DFT results

We ran HSE06@PBE on HfZrO4 [Pc] and found that its calculated VBM–CBM gap is 5.94 eV.
We ran LDA (VWN) on Hf3CoNi2P3 [Amm2] and found that its calculated VBM–CBM gap is 0.00 eV.
We ran DFT (PBE) on rhombohedral Ti₄HfCN₄ [R3m] (-2% uniaxial strain along [11-20]) and found that its calculated VBM–CBM gap is 0.00 eV.
When tetragonal MnCoPt [I4mm] (on the lattice of MnCoNi) is calculated with DFT-LDA, the calculated VBM–CBM gap is 0.00 eV.
When an atomically thin sheet of SeMoO₆ is calculated with DFT (PBEsol), the calculated VBM–CBM gap is 0.00 eV.
When trigonal In₄AlGaSb₆ [P3m1] (-1.6% biaxial strain in the (0001) plane) is calculated with DFT (PBE), the calculated VBM–CBM gap is 0.00 eV.
As measured, Ga2AlN3 (alloy, P63mc) has a band gap of 4.09 eV (film, photoluminescence peak). We ran HSE06@PBE on trigonal Ga₂AlN₃ [P3m1] (P3m1 order with 17% unlike pairs) and found that its calculated VBM–CBM gap is 3.44 eV.
When rhombohedral ordered HgS₀.₅Te₀.₅ [R3m] (on the lattice of Cd2STe) is calculated with hybrid DFT (HSE06), the calculated VBM–CBM gap is 0.00 eV.
When rhombohedral ordered In₀.₅Ga₀.₅S [R3m] (on the lattice of InGaSe2) is calculated with HSE06@PBE, the calculated VBM–CBM gap is 1.02 eV.
When hexagonal InAlO₃ [P6₃/mmc] (on the lattice of InGaO3) is calculated with PBE0, the calculated VBM–CBM gap is 3.96 eV.
When MgCdSe2 [R3m] is calculated with hybrid DFT (HSE06), the calculated VBM–CBM gap is 2.22 eV.
When YScSi2O7 [C2] (+0.8% biaxial strain in the (100) plane) is calculated with GW (G0W0@PBE), the calculated VBM–CBM gap is 7.67 eV.